DFT results

Na2Bi2S3Te (space group Cm)
functional: PBE0@PBE
calculated electronic band gap: 2.34 eV

monoclinic Sc2TaNbO8 (space group No. 3), +6.75% [010]/[100] shear strain
functional: HSE06 hybrid DFT
calculated electronic band gap: 5.29 eV

Mg2Pb2As3P (space group R3m)
functional: PW91
calculated electronic band gap: 0.00 eV

HgBe3S2Te2 (space group P3m1)
functional: DFT (PBEsol)
calculated electronic band gap: 0.00 eV

TaMo3S6Se2 (space group Pm)
functional: r²SCAN+rVV10
calculated electronic band gap: 0.00 eV

cubic Ca6HfO8 (space group No. 225)
functional: DFT (PBEsol)
calculated electronic band gap: 4.08 eV

SiSn (space group P3m1)
functional: DFT (PBE)
calculated electronic band gap: 0.32 eV

trigonal TiSnS3Se (space group No. 156)
functional: PW91
calculated electronic band gap: 0.00 eV

orthorhombic ordered Ga0.2Al0.8Sb (space group No. 44), under biaxial strain of -2.25% in the (010) plane
functional: HSE06@PBE
calculated electronic band gap: 1.30 eV
experiment: Ga0.2Al0.8Sb (alloy, F-43m): band gap 1.49 eV (300 K, cast ingot, p-type 8.6e17 to 2.8e18 cm-3, optical)

wurtzite AlN (space group P63mc)
functional: HSE06@PBE
calculated electronic band gap: 5.73 eV
experiment: band gap 6.1 eV (direct)

Co4SiGe3 (space group R3), +1% biaxial strain in the (0001) plane
functional: HSE06 hybrid DFT
remark: doubtful: the step to a band edge, which was taken from another method's bands, may not hold here
calculated electronic band gap: 0.00 eV

cuprite Cu2O
functional: HSE06+D3(BJ)
calculated electronic band gap: 1.96 eV
experiment: band gap 2.17 eV (cuprite, single crystal, 1.2 K, optical absorption)

tetragonal MoReS6 (space group No. 83), P = 8 GPa
functional: DFT (PBEsol)
calculated electronic band gap: 0.00 eV

B1 AgCl, using the NaCl cell parameters
functional: PBE+SOC
calculated electronic band gap: 0.88 eV
experiment: unstrained AgCl (rock-salt, Fm-3m): band gap 3.2 eV (300 K, indirect)

trigonal MnFeCo (space group No. 156), uniaxial [11-20] strain of +1.6%
functional: vdW-DF-cx
remark: doubtful
calculated electronic band gap: 0.00 eV

ZnMnO3 (space group R-3)
functional: PBEsol+U
calculated electronic band gap: 2.26 eV

orthorhombic Mn2PdCo (space group No. 47)
functional: DFT-LDA
remark: not the ground state
calculated electronic band gap: 0.00 eV

monoclinic ordered Ge0.5Si2.5N4 (space group No. 6), under biaxial strain of -1.2% in the (001) plane
functional: vdW-DF-cx
calculated electronic band gap: 3.96 eV

trigonal ordered W0.5Mo0.5N (space group No. 156)
functional: HSEsol
calculated electronic band gap: 0.00 eV

bct Si (space group No. 139)
functional: r2SCAN meta-GGA
calculated electronic band gap: 0.38 eV
experiment: Si (Fd-3m): band gap 1.1 eV (bulk)

LiLa2FeO6 (space group R-3), +1.2% biaxial strain in the (0001) plane
functional: r2SCAN meta-GGA
remark: doubtful: two programs disagree under PBEsol
calculated electronic band gap: 1.09 eV

CaB2SnO6 (space group R-3), at 12 GPa
functional: rSCAN
calculated electronic band gap: 5.35 eV

hexagonal Hf5CoSn3 (space group No. 193)
functional: DFT (PBE)
calculated electronic band gap: 0.00 eV

alpha-Sr3P2O8 (space group No. 166), under biaxial strain of -0.8% in the (0001) plane
functional: DFT (PBE)
calculated electronic band gap: 5.54 eV

rhombohedral TiV3O6 (space group No. 146), under biaxial strain of +1% in the (0001) plane
functional: DFT (PBE)
calculated electronic band gap: 0.00 eV

monoclinic ordered CaI0.25Br1.75 (space group No. 8)
functional: PBE0
calculated electronic band gap: 5.93 eV

AlB2N2As (space group Cm), on the lattice of AlB2N2P
functional: GW (G₀W₀@PBE)
calculated electronic band gap: 2.15 eV

cubic PbS (space group No. 225), using the PbSe cell parameters
functional: r2SCAN meta-GGA
calculated electronic band gap: 1.01 eV
experiment: unstrained PbS (Fm-3m): band gap 0.41 eV (bulk)

zinc-blende MgS
functional: r2SCAN meta-GGA
calculated electronic band gap: 4.18 eV

fluorite-type HgF2, using the CdF2 cell parameters
functional: GW (G₀W₀@PBE)
calculated electronic band gap: 2.71 eV

orthorhombic Zn2CdS3 (space group No. 36)
functional: rSCAN
calculated electronic band gap: 2.24 eV

alpha-SnO (space group P4/nmm)
functional: rSCAN
remark: doubtful: so small a gap may close between the k-points
calculated electronic band gap: 0.08 eV
experiment: band gap 0.7 eV